Computed values

[r2SCAN] (001) tetragonal Ni5AlP surface (#123), no spin: specific surface energy = 2.23 J/m2
[r2SCAN+DMFT at 600 K, paramagnetic] monoclinic Cu2Cd3O5 (#15), double counting: following, kelvin: 600: largest long-lived local moment along one axis in paramagnetic DMFT = 0.84 μB, largest single-axis instantaneous local moment from dynamical mean-field theory = 0.93 μB
[r2SCAN] tetragonal YFeIr (#91): formation energy = -0.57 eV per atom
[r2SCAN] orthorhombic CmNi (#63): formation energy = -0.32 eV per atom
[r2SCAN] trigonal Ca2MgO3 (#164): shear modulus = 83 GPa, E = 205 GPa
[r2SCAN+rVV10] MgTe (P4/nmm), no spin: atomic volume = 31.4 Å³ per atom; vs measured: MgTe (P63mc): volume 33.00 Å³/atom (diffraction)
[HSE06] BiPO4 (C2/c): theoretical E_g^dir = 3.97 eV, theoretical E_gap with SO coupling = 3.45 eV; vs measured: BiPO4 (P21/c): band gap 3.92 eV (powder, diffuse reflectance)
[r2SCAN+rVV10] PNTe (Pca21): formation energy = 0.23 eV per atom
[r2SCAN+rVV10] monoclinic NiFeAl2S5 (#8): formation energy = -0.90 eV per atom
[r2SCAN] Fe3Rh4Sn (Im-3m): atomic volume = 14.1 Å³ per atom
[diffusion Monte Carlo on cohesion (with LDA's fixed nodes, against r2SCAN)] tetragonal Mg2AsBr (#122): DMC correction to the cohesive energy = -0.05 eV per atom
[PBEsol] monoclinic Ti3VB4 (#6): formation energy = -0.88 eV per atom
[r2SCAN+rVV10] triclinic ZnSnSiO5 (#2): total magnetic moment per atom = 0.00 μ_B/atom
[r2SCAN] tetragonal Hf3W2Tc4Zn (#123): crystal density = 13.77 g/cm3, decomposition energy (negative if stable) = 47 meV per atom, crystal binding energy relative to isolated atoms = 6.49 eV per atom, electronic density of states at the Fermi level N(E_F) = 0.30 per eV per atom
[r2SCAN] orthorhombic ScWGe2 (#62): formation energy = -0.39 eV per atom
[HSE06] BeNiAlO4 (P21/c): formation energy = -2.31 eV per atom
[r2SCAN+U] monoclinic Ni2CoMoO6 (#12): crystal density = 5.59 g/cm3, decomposition energy (negative if stable) = 128 meV per atom
[r2SCAN+rVV10] triclinic Ag4WTe4 (#2): crystal density = 8.64 g/cm3, decomposition energy (negative if stable) = 29 meV per atom, crystal binding energy relative to isolated atoms = 3.52 eV per atom, electronic density of states at the Fermi level N(E_F) = 0.15 per eV per atom
[r2SCAN] orthorhombic Co3WN5 (#20): theoretical energy gap = 0.00 eV
[r2SCAN+rVV10] orthorhombic Ti2Ni3Bi3 (#44): total magnetic moment per atom = 0.00 μ_B/atom
[r2SCAN+rVV10] monoclinic La2PdAg2Bi4 (#11): total magnetic moment per atom = 0.00 μ_B/atom
[r2SCAN] tetragonal RbMnTe2 (#119): total magnetic moment per atom = 1.00 μ_B/atom
[r2SCAN+U] rhombohedral Al3VO6 (#146): atomic volume = 8.9 Å³ per atom
[r2SCAN+U+rVV10] tetragonal NaFeI4 (#82): maximum local magnetic moment = 3.84 μB, μ_0M_s = 0.00 T, energy gain of the FM state over the most stable alternative spin configuration = -8 meV per magnetic atom
[r2SCAN] ScNb3Fe8 (R3m): maximum local magnetic moment = 2.56 μB, μ_0M_s = 1.13 T, spin polarization ratio at the Fermi energy (absolute value) = 28 %, energy gain of the FM state over the most stable alternative spin configuration = 11 meV per magnetic atom
[r2SCAN+U] monoclinic AgMoO(PO4) (#15): shear modulus = 45 GPa, E = 120 GPa
[r2SCAN] NbV3S8 (Cm): crystal density = 3.57 g/cm3, decomposition energy (negative if stable) = 36 meV per atom, crystal binding energy relative to isolated atoms = 4.74 eV per atom
[HSE06] BaSi2 (P4332): theoretical energy gap = 0.36 eV; vs measured: BaSi2 (orthorhombic): band gap 1.3 eV (polycrystal, resistivity vs temperature)
[optB86b-vdW] Ag3RuS8 (P1): total magnetic moment per atom = 0.00 μ_B/atom
[r2SCAN] triclinic CsSrSi2NH6F22 (#1): total magnetic moment per atom = 0.00 μ_B/atom
[r2SCAN+U+rVV10] orthorhombic NaMn3O6 (#63): crystal density = 3.87 g/cm3, decomposition energy (negative if stable) = 36 meV per atom
[r2SCAN] LiBe4In4Al5Si6N20 (Pc): atomic volume = 10.2 Å³ per atom